Experimentally, NaH (Fm-3m) at ambient pressure has a volume of 14.53 Å³/atom (diffraction). We ran GGA-PBEsol on NaCl-type NaH (at a pressure of 12 GPa) and found that its volume is 10.3 Å³ per atom.
When tetragonal NbTi2CN2 in I4mm (keeping the Ti2VCN2 lattice) is calculated with GGA-PBEsol, the ρλ along the c-axis is 14.50 10⁻¹⁶ Ω m².